Computed values

Within PBEsol, BeCu2SnTe4 (No. 82) (-2.4% uniaxial strain along [100]) is found to have a volume of 26.2 Å^3/atom.
Within LDA, Pb2AlTaO6 (No. 225) (at 1.5 GPa) is found to have a calculated energy band gap of 2.64 eV.
LaNiAl2 (No. 63) was studied in PET-OMat-S (machine-learned potential), where its wavenumber of the lowest-lying optical phonon at the Brillouin zone centre (negative if imaginary) equals 74.73 cm⁻¹.
Within PBEsol, AlBN2 (No. 115) is found to have a volume of 8.1 Å^3/atom.
CsLi2BiBr6 (R-3) (+0.5% biaxial strain in the (10-10) plane) was studied in HSE03, where its calculated energy band gap equals 4.03 eV.
NiCu (No. 221) was studied in PBEsol+DMFT, where its largest persistent d-electron local moment in the paramagnet equals 0.270 μ_B, its largest instantaneous d-shell magnetic moment equals 0.991 μ_B and its effective mass enhancement equals 2.072.
Within DD-r2SCANH, MgZn4S3Te2 (No. 44) (on the lattice of CdZn4S3Te2) is found to have a calculated energy band gap of 2.34 eV.
ThSe2Cl2 (C2/m) was studied in rVV10, where its volume equals 29.6 Å^3/atom.
Ruddlesden-Popper Ba2SnO4 (I4/mmm) (+1% uniaxial strain along [110]) was studied in r2SCAN, where its εs equals 17.8.
Within PBEsol, KCuTe (No. 187) is found to have a volume of 28.1 Å^3/atom. In the lab, KCuTe (P63/mmc) shows a volume of 28.57 Å³/atom (diffraction).
lithium peroxide (No. 189) (at 6 GPa) was studied in LAK, where its volume equals 7.7 Å^3/atom. When LiO (P63/mmc) at ambient pressure is measured, the volume is 8.47 Å³/atom (diffraction).
KAuH2 (No. 166) was studied in PET-MAD-S 1.6 (machine-learned potential) (remark: doubtful: it relaxed to a cell whose proportions differ from the given one's by over 8%; without LO-TO splitting), where its highest phonon wavenumber at q = 0 (without LO–TO splitting) equals 1982 cm⁻¹.
SrCuH3 (No. 36) (at 5 GPa) was studied in PBEsol (remark: doubtful), where its ⟨ε∞⟩ equals 6.997 and its orientationally averaged refractive index in the long-wavelength limit equals 2.645.
Within GW (G0W0 from HSE06), CdBe3Te4 (No. 25) is found to have a calculated smallest valence-to-conduction band gap at the same k-point of 2.845 eV.
Within LDA, Ca3CdO4 (Pm-3m) (remark: doubtful: it includes the strain energy of another functional's geometry) is found to have a ΔH_mix relative to CaO (Fm-3m) and CdO (Fm-3m) of -13.2 meV/atom.
Within r2SCAN, LiRuF6 (R-3) is found to have a ρ_calc of 3.743 g/cc, an average nearest-neighbor distance of 1.885 Å and a cell parameter along the c axis of 13.50 Å. Experiment gives it a = 5.074, c = 13.524 Å (299 K, synchrotron powder XRD).
Within PBEsol, rhombohedral aluminum carbide (+0.75% biaxial strain in the (11-20) plane) is found to have a calculated energy band gap of 1.17 eV. Experimentally, unstrained Al4C3 (R-3m) has a band gap of 2.3 eV (single crystal, optical absorption).
Within r2SCAN, HgP2 (No. 33) is found to have a wavenumber of the lowest-lying optical phonon at the Brillouin zone centre (negative if imaginary) of 41.54 cm⁻¹, a ⟨ε∞⟩ of 11.65 and an orientationally averaged refractive index in the long-wavelength limit of 3.414.
NbW3S2Se6 (P3m1) was studied in HSE06+D3(BJ), where its electronic DOS in a window of about ±0.4 eV centered on the Fermi energy equals 0.169 states/eV per atom.
SrAl2HfO6 (No. 146) was studied in MACE-MPA-0 (machine-learned potential), where its wavenumber of the lowest-lying optical phonon at the Brillouin zone centre (negative if imaginary) equals 136.1 cm⁻¹.
Within r2SCAN, TaMoN (No. 129) is found to have an a-axis lattice constant of 3.076 Å, a cell parameter along the c axis of 7.821 Å, a ρ_calc of 13.06 g/cc and an average nearest-neighbor distance of 2.194 Å. As measured, it has a = 3.081, c = 7.8 Å (Z phase, filled θ-CuTi type).
Within HSE06, MgCdZn2S4 (R3m) is found to have a calculated smallest valence-to-conduction band gap at the same k-point of 2.880 eV.
Al2SbAs (No. 123) (+2.4% uniaxial strain along [110]) was studied in PBEsol, where its wavenumber of the lowest-lying optical phonon at the Brillouin zone centre (negative if imaginary) equals -90.13 cm⁻¹.
Within PBEsol, CdPbGe2P4 (No. 82) is found to have an electronic DOS in a window of about ±0.4 eV centered on the Fermi energy of 0.204 states/eV per atom and a max. Γ phonon freq. (computed cell) of 369.9 cm⁻¹.
Within MACE-MPA-0 (machine-learned potential), Sc2TaC2 (No. 15) is found to have a wavenumber of the lowest-lying optical phonon at the Brillouin zone centre (negative if imaginary) of 115.4 cm⁻¹.
chalcopyrite magnesium silicon phosphide (No. 122) (+2% uniaxial strain along [110], other dimensions held) was studied in DD-r2SCANH, where its calculated energy band gap equals 2.22 eV. Experiment gives unstrained MgSiP2 (chalcopyrite, I-42d) a band gap of 2.34 eV (UV-vis-NIR transmittance).
NaCuInGaTe4 (No. 82) was studied in r2SCAN, where its ρ_calc equals 5.036 g/cc, its average nearest-neighbor distance equals 2.691 Å, its a-axis lattice constant equals 6.519 Å, its cell parameter along the c axis equals 12.13 Å and its ⟨d⟩ from the Na site to its 4 NNs equals 2.970 Å.
HfTi2SiO8 (No. 35) (at 4.5 GPa) was studied in HSE06, where its longest Ti bond length in the first coordination shell equals 2.022 Å and its volume strain εV equals -1.753 %.
Within PBEsol, K2NiF4-type dicalcium silicate (+1% biaxial strain in the (100) plane) is found to have a wavenumber of the lowest-lying optical phonon at the Brillouin zone centre (negative if imaginary) of 187.3 cm⁻¹, a ⟨ε∞⟩ of 3.800 and an orientationally averaged refractive index in the long-wavelength limit of 1.949. As measured, unstrained Ca2SiO4 (larnite) has a refractive index of 1.715 (at 589 nm, single tabulated value).
SrAlPd2Ga (No. 119) was studied in WC, where its electronic DOS in a window of about ±0.2 eV centered on the Fermi energy equals 0.500 states/eV per atom.
SrCaIr4Ge4 (Cmmm) (+0.5% biaxial strain in the (001) plane) was studied in PBEsol+SOC, where its calculated energy band gap equals 0.00 eV.
BaSrBi2O2S3 (No. 8) was studied in r2SCAN, where its volume equals 24.0 Å^3/atom.